Computed values

compound; symmetry; case; method; result; lab value
Ti₂NbCo₈Al; Pmm2; point defect Ni_{Co} (site 2 of 4), site fraction 1/16; GGA-PBEsol; "length of lattice vector a 4.630 angstrom; unit-cell edge length b 4.637 angstrom; cell parameter along the c axis 6.567 angstrom; average of the 6 shortest interatomic distances from the doping site 2.328 angstrom; relative variation of the volume per atom 0.199 %"; -
Sc12Ga4CN15; R3m; -; r2SCAN meta-GGA; "length of lattice vector a 6.331 angstrom; cell parameter along the c axis 30.31 angstrom"; -
TaNbC2; P-6m2; -; GGA-PBE; "length of lattice vector a 3.708 angstrom; cell parameter along the c axis 4.423 angstrom; D_calc 9.392 g/cm³; mean NN distance 2.141 angstrom; shortest interatomic distance 2.141 angstrom"; -
wurtzite InAs; P6₃mc; at a (0001) biaxial strain of -3%; GGA-PBE; "length of lattice vector a 4.226 angstrom; cell parameter along the c axis 7.304 angstrom"; unstrained InAs (wurtzite, P63mc): a = 4.274 Å
ordered In₀.₂Ga₀.₄Al₀.₄Sb; R3m; -; GGA-PBE; "length of lattice vector a 4.460 angstrom; cell parameter along the c axis 54.64 angstrom"; -
ordered Zr₃Co₂Ge₀.₅Si₂.₅; Cm; point defect Sc_{Zr} (site 6 of 6), 8.33% Sc-doped; GGA-PBEsol; "length of lattice vector a 9.909 angstrom; unit-cell edge length b 3.832 angstrom; cell parameter along the c axis 12.90 angstrom; average of the 15 shortest interatomic distances from the doping site 3.054 angstrom; relative variation of the volume per atom 0.001 %"; -
PtGe2; Pnnm; -; GGA-PBEsol; "length of lattice vector a 5.772 angstrom; unit-cell edge length b 6.209 angstrom; cell parameter along the c axis 2.919 angstrom; D_calc 10.80 g/cm³; mean NN distance 2.501 angstrom; shortest interatomic distance 2.501 angstrom"; a = 5.779, b = 6.197, c = 2.914 Å (diffraction, on the paper's own axes)
YNi₂Si₂; I4/mmm; -; GGA-PBEsol; "length of lattice vector a 3.925 angstrom; cell parameter along the c axis 9.450 angstrom; D_calc 5.988 g/cm³; mean NN distance 2.428 angstrom; shortest interatomic distance 2.279 angstrom"; a = 3.963, c = 9.544 Å (powder X-ray diffraction)